{"compound": "GaAl4P3As2", "space_group": "R3m", "method": "WC", "remark": "doubtful: it includes the strain energy of another functional's geometry", "ΔE_f [eV per atom]": -0.51}
{"compound": "LuNi2B2C", "space_group": "I4/mmm", "system": "Al replacing Ni, with 10% aluminum", "method": "DFT-PBEsol", "a-axis length [Å]": 3.430, "c [Å]": 10.66, "mean distance between the dopant and its 4 nearest neighbours [Å]": 2.191, "atomic volume change ΔΩ/Ω_0 [%]": 1.708}
{"compound": "TaMoSe4", "system": "2D sheet", "method": "WC", "remark": "doubtful", "density of states N(E) averaged over approximately E_F ± 0.4 eV [states/eV per atom]": 0.518}
{"compound": "NbFeZn2", "space_group": "P4/mmm", "system": "(110) surface, 7.7 Å film", "method": "DFT-PBEsol", "surface energy per unit area [J m⁻²]": 1.95}
{"compound": "InGaAl2O6", "space_group": "R3", "system": "neutral vacancy on the In sublattice, 40-atom supercell, referenced to the pure elements", "method": "DFT-PBEsol", "formation energy E_f [eV]": 7.96}
{"compound": "ordered W0.5Mo0.5S2", "space_group": "Pmmn", "method": "r2SCAN+D3(BJ)", "a-axis length [Å]": 3.169, "b-axis length [Å]": 12.36, "c [Å]": 5.491}
{"compound": "monoclinic RbTaO3", "space_group": "C2/m", "system": "N substituting for O (site 2 of 4), 8.33% N", "method": "revPBE", "M_tot per cell [μ_B]": 1, "maximum local spin moment [μ_B]": 0.254}
{"compound": "Pb4S3O", "system": "sheet", "method": "HSE06@PBE", "IP [eV]": 4.45}
{"compound": "hexagonal Na3Bi", "space_group": "P63/mmc", "system": "neutral vacancy on the Na sublattice, 24-atom supercell", "method": "DFT (LDA)", "remark": "doubtful", "M_tot per cell [μ_B]": 0.000, "maximum local spin moment [μ_B]": 0.000}
{"compound": "HfZr2GeO8", "space_group": "Pm", "system": "Nb replacing Zr (site 1 of 2), 1 in every 4 substituted", "method": "DFT-PBE", "M_tot per cell [μ_B]": 1, "maximum local spin moment [μ_B]": 0.628}
{"compound": "Si4C2SnGe", "space_group": "Pm", "method": "DFT-PBE", "remark": "doubtful: the gap is so narrow that the bands may be inverted", "CBM effective mass [m₀]": 0.32}
{"compound": "beta-Nb2N", "space_group": "P-31m", "observed": "formation enthalpy -255.6 kJ/mol (298.15 K, combustion bomb calorimetry)", "method": "revPBE", "remark": "doubtful: it includes the strain energy of another functional's geometry", "ΔE_f [eV per atom]": -0.95}
{"compound": "Pd6Si2Ge", "space_group": "P-6", "method": "DFT-PBEsol", "incompressibility [GPa]": 189}
{"compound": "HfZrV2S3Se5", "system": "2D sheet", "method": "DFT-PBEsol", "ΔE_f [eV per atom]": -1.05}
{"compound": "Co3NiSi8", "space_group": "P-1", "method": "DFT-r2SCAN", "density of states N(E) averaged over approximately E_F ± 0.4 eV [states/eV per atom]": 0.246}
{"compound": "TiO2", "system": "(101) slab, thickness ≈ 10 Å, S substituted for the outermost O", "method": "DFT-PBE", "electron affinity [eV]": 5.64}
{"compound": "TiTaNbC3", "space_group": "P3m1", "system": "Mn replacing Ti, 1 in every 4 substituted", "method": "DFT-PBE", "density of states N(E) averaged over approximately E_F ± 0.4 eV [states/eV per atom]": 0.368, "spin polarization near the Fermi level [%]": -3.74, "M_tot per cell [μ_B]": 1.988, "maximum local spin moment [μ_B]": 2.145}
{"compound": "Cu2Sb-type MnAlGe", "space_group": "P4/nmm", "system": "(100) surface, 3.8 Å film", "method": "DFT-PBEsol", "work function [eV]": 4.53}
{"compound": "In2GaAlP4", "space_group": "Cm", "system": "(0 1 0) face, 6.0 Å slab", "method": "DFT-r2SCAN", "IP [eV]": 5.63}
{"compound": "BaYAs", "space_group": "I4/mmm", "method": "DFT-PBE", "a-axis length [Å]": 4.432, "c [Å]": 17.56, "crystallographic density D_x [g cm⁻³]": 5.799, "average nearest-neighbor distance ⟨d_NN⟩ [Å]": 2.957, "shortest interatomic distance [Å]": 2.869}
{"compound": "Hf2TaNbC4", "space_group": "P4/mmm", "method": "DFT-PBE", "volume per atom [Å^3/atom]": 11.9}
{"compound": "In2BP3", "space_group": "Imm2", "method": "PBE+D4", "calculated band-gap energy [eV]": 0.25}
{"compound": "ordered CdSe0.5S0.5", "space_group": "Pmn21", "system": "(1 0 0) face, 4.3 Å slab", "method": "AM05", "IP [eV]": 5.77}
{"compound": "cubic SiP2", "system": "neutral antisite Si on the P sublattice, 24-atom supercell", "method": "DFT-r2SCAN", "density of states N(E) averaged over approximately E_F ± 0.4 eV [states/eV per atom]": 0.172}
{"compound": "In2GaAlSbAs3", "space_group": "Cm", "method": "PET-OMAD-S (machine-learned potential)", "volume per atom [Å^3/atom]": 27.0}
{"compound": "GaAl5N6", "space_group": "P3m1", "system": "Se replacing N (site 5 of 6), 1 in every 24 substituted", "method": "DFT-PBE", "remark": "doubtful: it includes the strain energy of another functional's geometry", "ΔE_sub [eV]": 4.06}
{"compound": "AgReO4", "space_group": "I41/a", "system": "neutral vacancy on the Ag sublattice, 48-atom supercell", "method": "BLYP", "M_tot per cell [μ_B]": 1, "maximum local spin moment [μ_B]": 0.108}
{"compound": "InGa2As3", "space_group": "Imm2", "system": "(1 0 0) face, 10.2 Å slab", "method": "DFT-PBEsol", "IP [eV]": 4.92}
{"compound": "CaF2", "space_group": "I4/mmm", "system": "neutral Cu at an interstitial site, Ca-rich chemical potentials, 24 atoms per supercell, biaxial ε_∥ = +1% in (001)", "method": "WC", "remark": "doubtful: it includes the strain energy of another functional's geometry", "formation energy E_f [eV]": 4.89}
{"compound": "RuNiSi4", "space_group": "P4/mmm", "system": "(1 0 1) face, 9.5 Å slab", "method": "DFT-PBE", "remark": "doubtful: it includes the strain energy of another functional's geometry", "surface energy per unit area [J m⁻²]": 1.19}
{"compound": "CuPt", "space_group": "P4/mmm", "system": "(110) surface, 5.9 Å film", "method": "MEAM (force field)", "surface energy per unit area [J m⁻²]": 2.01}
{"compound": "PbSnS2", "space_group": "Amm2", "system": "2D sheet, 3L", "method": "HSE06@PBE", "remark": "doubtful", "IP [eV]": 3.29}